Task: estimate the r2SCAN+rVV10 result for F6 Hf1 In2 (P-3m1) (remark: without LO-TO splitting).
Answer: highest-frequency Γ mode without LO–TO splitting 583 cm^-1

Task: estimate the r2SCAN+U result for Ca1 Ni1 O6 Ti2 (C2/c) (remark: has imaginary modes; without LO-TO splitting).
Answer: highest-frequency Γ mode without LO–TO splitting 801 cm^-1

Task: estimate the r2SCAN+U result for Mn1 O8 P2 Sr1 Zn1 (P-1) (remark: without LO-TO splitting).
Answer: highest-frequency Γ mode without LO–TO splitting 1161 cm^-1

Task: estimate the r²SCAN result for Ni1 P2 Zr1 (P4/nmm) (remark: without LO-TO splitting).
Answer: highest-frequency Γ mode without LO–TO splitting 355 cm^-1

Task: estimate the r²SCAN result for Be1 Cd4 S5 (I-4) (remark: without LO-TO splitting).
Answer: highest-frequency Γ mode without LO–TO splitting 479 cm^-1

Task: estimate the r2SCAN+U result for Co1 Mg1 O6 Sr3 (C2/c) (remark: without LO-TO splitting).
Answer: highest-frequency Γ mode without LO–TO splitting 608 cm^-1

Q: What does r2SCAN+U give for CaMo2O4 (Pnma) (remark: without LO-TO splitting)?
A: The highest-frequency Γ mode without LO–TO splitting is 706 cm^-1.

Q: What does r²SCAN give for SrCuScS3 (Cmcm) (remark: without LO-TO splitting)?
A: The highest-frequency Γ mode without LO–TO splitting is 318 cm^-1.

Q: What does r2SCAN+U give for Cs2NaMnF6 (I4/mmm) (remark: without LO-TO splitting)?
A: The highest-frequency Γ mode without LO–TO splitting is 526 cm^-1.

Q: What does r2SCAN+U give for Ba2 H6 Mn1 O6 (P2₁/c) (remark: without LO-TO splitting)?
A: The highest-frequency Γ mode without LO–TO splitting is 3716 cm^-1.

Q: What does r²SCAN give for Cl1 F3 K1 Sb1 (Pbca) (remark: without LO-TO splitting)?
A: The highest-frequency Γ mode without LO–TO splitting is 570 cm^-1.

Q: What does r²SCAN give for Ga1 O4 Ta1 (I4₁md) (remark: without LO-TO splitting)?
A: The highest-frequency Γ mode without LO–TO splitting is 869 cm^-1.

Task: estimate the r²SCAN result for Ag1 As2 O2 Y2 Zn1 (P-4m2) (remark: without LO-TO splitting).
Answer: highest-frequency Γ mode without LO–TO splitting 514 cm^-1

Task: estimate the r²SCAN result for Cs1 F6 Pa1 (R-3) (remark: without LO-TO splitting).
Answer: highest-frequency Γ mode without LO–TO splitting 592 cm^-1

Q: What does r²SCAN give for YBiO4 (P2/c) (remark: without LO-TO splitting)?
A: The highest-frequency Γ mode without LO–TO splitting is 635 cm^-1.

Task: estimate the r²SCAN result for As2 Ba1 Hf1 O8 (C2/m) (remark: has imaginary modes; without LO-TO splitting).
Answer: highest-frequency Γ mode without LO–TO splitting 960 cm^-1

Q: What does r²SCAN give for La2MnZnAs2O2 (P-4m2) (remark: without LO-TO splitting)?
A: The highest-frequency Γ mode without LO–TO splitting is 427 cm^-1.

Experimentally, In2O3 (cubic bixbyite, Ia-3) has a highest zone-centre phonon of 628 cm⁻¹ (powder, 300 K, Raman scattering).
Task: estimate the r²SCAN result for In2O3 (Pbcn) (remark: without LO-TO splitting).
Answer: highest-frequency Γ mode without LO–TO splitting 618 cm^-1

Q: What does r2SCAN+rVV10 give for Ag3 S4 V1 (P-43m) (remark: without LO-TO splitting)?
A: The highest-frequency Γ mode without LO–TO splitting is 393 cm^-1.

Task: estimate the r²SCAN result for O5 Te2 (P2₁) (remark: without LO-TO splitting).
Answer: highest-frequency Γ mode without LO–TO splitting 817 cm^-1

Q: What does r2SCAN+U+rVV10 give for NH₄Ni(HCO₂)Cl₂ (C2/c) (remark: without LO-TO splitting)?
A: The highest-frequency Γ mode without LO–TO splitting is 3406 cm^-1.

Task: estimate the r2SCAN+rVV10 result for Br6 In1 Y1 (C2) (remark: without LO-TO splitting).
Answer: highest-frequency Γ mode without LO–TO splitting 215 cm^-1

Task: estimate the r²SCAN result for η-carbide W₆Co₆C (remark: without LO-TO splitting).
Answer: highest-frequency Γ mode without LO–TO splitting 636 cm^-1

Q: What does r²SCAN give for stronadelphite (Sr₅(PO₄)₃F) (remark: without LO-TO splitting)?
A: The highest-frequency Γ mode without LO–TO splitting is 1102 cm^-1.

Q: What does r²SCAN give for Cs2AlP3O10 (P21/c) (remark: without LO-TO splitting)?
A: The highest-frequency Γ mode without LO–TO splitting is 1285 cm^-1.

Q: What does r²SCAN give for cubic ZnZrF₆ (remark: has imaginary modes; without LO-TO splitting)?
A: The highest-frequency Γ mode without LO–TO splitting is 663 cm^-1.

Q: What does r²SCAN give for Ca1 Cu1 O3 Sr1 (Imm2) (remark: without LO-TO splitting)?
A: The highest-frequency Γ mode without LO–TO splitting is 584 cm^-1.

Q: What does r2SCAN+rVV10 give for Cs2 La2 Pa1 Se6 (C2/m) (remark: without LO-TO splitting)?
A: The highest-frequency Γ mode without LO–TO splitting is 176 cm^-1.

Q: What does r2SCAN+rVV10 give for Bi1 I3 (P-31m) (remark: without LO-TO splitting)?
A: The highest-frequency Γ mode without LO–TO splitting is 139 cm^-1.

Q: What does r²SCAN give for Bi4 Cu3 O14 V2 (P-1) (remark: has imaginary modes; without LO-TO splitting)?
A: The highest-frequency Γ mode without LO–TO splitting is 913 cm^-1.

Task: estimate the r²SCAN result for ZnMnInS4 (Imma) (remark: without LO-TO splitting).
Answer: highest-frequency Γ mode without LO–TO splitting 361 cm^-1

Task: estimate the r²SCAN result for F6 Pb1 Zn1 (R-3) (remark: without LO-TO splitting).
Answer: highest-frequency Γ mode without LO–TO splitting 545 cm^-1